Compound; Space group; Functional; Remark; Volume [Å³/atom]; experiment
Ba₂PbF₆; Immm; MACE-MPA-0 (machine-learned potential); -; 19.9; -
Hf3Ti3CoSb2; P-62m; DFT (r2SCAN); -; 19.0; -
Cd₄At₇Cl; P1; DFT (PBEsol); -; 42.2; -
MoCo₃Al₂; P4/mmm; EAM (force field); doubtful: it relaxed to a cell whose proportions differ from the given one's by over 8%; 13.8; -
InAlGaN3; Pmn21; DFT (PBEsol); -; 12.3; -
NiSi2P3; Imm2; MACE-MPA-0 (machine-learned potential); -; 17.2; -
NbOBr₂; P1̄; r2SCAN+D3(BJ); -; 22.9; -
MoIrRh3Ni3; P-4m2; hybrid DFT (HSE06); -; 12.7; -
ScHfZr₆; Amm2; DFT (PBEsol); -; 22.4; -
BiSbGe₂O₇; C2; DFT (r2SCAN); -; 14.2; -
PbTe; P6₃/mmc; SCAN; -; 34.9; PbTe (Fm-3m): volume = 29.18 Å³/atom (diffraction)
AuCoO₂; R3̄m; r2SCAN+rVV10; -; 10.8; -
V₂Ni₃; Cmcm; MACE-MPA-0 (machine-learned potential); -; 11.8; -
RbAuSe; Cmcm; hybrid DFT (HSE06); -; 34.5; volume = 31.76 Å³/atom (diffraction)
Al5P4As; Cm; DFT (PBEsol); -; 20.9; -
In3GaAl2As6; Cm; DFT (r2SCAN); -; 25.5; -